Computed values

Pb₂SnHgTe₄ [P4/mmm] (+4.5% (110) biaxial strain) was studied in PBE, where its density of states within about 0.2 eV of the Fermi level equals 0.337 states/eV per atom.

sudburyite (PdSb) (at p = 2 GPa) was studied in PBEsol, where its volume equals 20 Å³/atom. In the lab, PdSb (P63/mmc) at ambient pressure shows a volume of 20.10 Å³/atom (diffraction).

Within PET-MAD-S 1.6 (machine-learned potential), PbBe₄SSe₄ [Imm2] is found to have a volume of 20 Å³/atom.

Ni₂SiGe [Pmc2₁] was studied in WC (remark: doubtful: it includes the strain energy of another functional's geometry), where its formation energy equals -0.4 eV/atom.

Sc3InN4 [P21/m] (-1.5% uniaxial strain along [100]) was studied in r2SCAN, where its longest distance from In to its first shell of neighbours equals 2.325 Å and its mean transverse strain equals 0.329 %.

NaLi₂CuZrSe₄ [P4̄2m] was studied in rVV10 (remark: doubtful), where its hole mass (harmonic mean over directions) equals 1.694 m_e.

Within r2SCAN, anti-La2O3-type Mg₃Sb₂ (-1.5% (0001) biaxial strain) (remark: without LO-TO splitting) is found to have a highest zone-center phonon frequency of 259 cm-1.

AgCu₂Sn [P6̄m2] (+0.8% (0001) biaxial strain) was studied in LDA, where its computed band gap equals 0.0 eV.

PbGeO3 [Cm] was studied in PBE, where its volume equals 17 Å³/atom. Experimentally, PbGeO3 (R-3) has a volume of 17.08 Å³/atom (293 K, diffraction).

Ta2NbSi6 [C222] (+2.4% uniaxial strain along [010]) was studied in PBEsol, where its lattice constant a equals 4.748 Å, its lattice constant b equals 8.462 Å, its lattice constant c equals 6.544 Å, its density equals 7.875 g/cm³, its mean distance to the nearest neighbour equals 2.569 Å and its shortest distance from Ta to its first shell of neighbours equals 2.608 Å.

Within PET-MAD-S 1.6 (machine-learned potential), NbCu2 [P6422] (remark: without LO-TO splitting) is found to have a highest zone-center phonon frequency of 244 cm-1.

Within HSE06@PBE, Tl2NCl [Pmn21] (on the lattice of In2NCl) (remark: doubtful: the step to a band edge, which was taken from another method's bands, may not hold here) is found to have a computed smallest direct gap of 0.990 eV.

Within PBEsol, δ′-NbN [P63/mmc] (+1.6% biaxial strain in the (0001) plane) is found to have a computed band gap of 0.0 eV. Experimentally, unstrained NbN (δ, cubic, Fm-3m) has a band gap of 0 eV (a metal, no gap).

Within PBEsol, lonsdaleite (C) [P63/mmc] (+2% biaxial strain in the (0001) plane) (remark: doubtful) is found to have an energy relative to the unstrained cell of 17.30 meV/atom.

Within SevenNet-0 (machine-learned potential), Ge₄N₄OS [Cm] (-1% strain applied along the [010] axis) is found to have an energy relative to the unstrained cell of 0.594 meV/atom and a uniaxial stress, positive in tension of -1.248 GPa.

Within PBEsol, Ag6InSn [Pmm2] (+0.5% biaxial strain in the (100) plane) is found to have a computed band gap of 0.0 eV.

SnGeSe2 [Cmc21] was studied in optB86b-vdW, where its computed smallest direct gap equals 0.328 eV.

Within SevenNet-l3i5+D3(BJ) (machine-learned potential), YAlO₃ [R32] is found to have a lowest optical phonon at the zone centre (negative if imaginary) of 130.0 cm⁻¹.

Within PBE+U, Ni₂Tl₃O₄ [Fddd] is found to have a net magnetic moment of 0.0 μB/atom.

rhombohedral perovskite LaAlO₃ (+2.25% strain applied along the [112̄0] axis) was studied in PBEsol (remark: doubtful), where its hole mass (harmonic mean over directions) equals 1.047 m_e.

Within Tersoff (force field), SiGe [Pmma] (+5.4% shear, axes [010] and [100]) is found to have an energy relative to the unstrained cell of 7.963 meV/atom and a shear stress of 2.203 GPa.

Ag₅PS₄Cl₂ [Amm2] (+2% strain applied along the [001] axis) was studied in PBEsol, where its longest distance from Ag to its first shell of neighbours equals 2.598 Å and its mean transverse strain equals -0.726 %.

Sc₂InGaN₄ [Pmm2] was studied in PBEsol, where its volume equals 11 Å³/atom.

GaScN2 [P3m1] (on the lattice of GaAlN2) was studied in PBEsol, where its lowest optical phonon at the zone centre (negative if imaginary) equals 113.0 cm⁻¹, its mean electronic relative permittivity equals 6.390, its long-wavelength refractive index (mean over directions) equals 2.528 and its birefringence (extraordinary less ordinary index) equals -0.022.